| formula | space group | functional | result | lab value |
|---|---|---|---|---|
| monoclinic Li3Sc2(PO4)3 | - | DFT (r2SCAN) | computed direct band gap 5.52 eV | - |
| anatase TiO2 | I41/amd | hybrid DFT (HSE06) | computed direct band gap 3.99 eV; computed band gap including spin-orbit coupling 3.64 eV | smallest direct gap = 3.98 eV (anatase, experiment quoted from earlier work), band gap = 3.2 eV (anatase) |
| ordered CdTe0.25Se0.75 | Pmm2 | GW (G0W0 from r2SCAN) | computed direct band gap 1.50 eV; quasiparticle weight at the valence band maximum 0.76; renormalisation factor Z at the conduction-band minimum 0.79; computed band gap including spin-orbit coupling 1.37 eV; computed minimum vertical band gap in the presence of SOC 1.37 eV | - |
| NaAuF5 | P-1 | hybrid DFT (HSE06) | computed direct band gap 3.66 eV; computed band gap including spin-orbit coupling 3.42 eV; computed minimum vertical band gap in the presence of SOC 3.48 eV | - |
| Fr2PoBr6 | Fm-3m | hybrid DFT (HSE06) | computed direct band gap 3.47 eV; computed band gap including spin-orbit coupling 2.38 eV; computed minimum vertical band gap in the presence of SOC 2.69 eV | - |
| YAgP2S6 | P-31c | hybrid DFT (HSE06) | computed direct band gap 3.21 eV; computed band gap including spin-orbit coupling 3.12 eV | - |
| NaMnSb | P4/nmm | DFT (r2SCAN) | computed direct band gap 1.27 eV; computed band gap including spin-orbit coupling 0.74 eV | - |
| TlBeScS3 | Cmcm | hybrid DFT (HSE06) | computed direct band gap 2.76 eV; computed band gap including spin-orbit coupling 2.46 eV; computed minimum vertical band gap in the presence of SOC 2.75 eV | - |
| KIn3S5 | C2/m | hybrid DFT (HSE06) | computed direct band gap 2.52 eV; computed band gap including spin-orbit coupling 2.43 eV | - |
| Na4SiO4 | P-1 | hybrid DFT (HSE06) | computed direct band gap 5.13 eV; computed band gap including spin-orbit coupling 5.04 eV | - |
| C10H10CaO8S2 | P-1 | hybrid DFT (HSE06) | computed direct band gap 3.72 eV; computed band gap including spin-orbit coupling 3.72 eV | - |
| PbFePuO6 | P-31c | hybrid DFT (HSE06) | computed direct band gap 2.11 eV | - |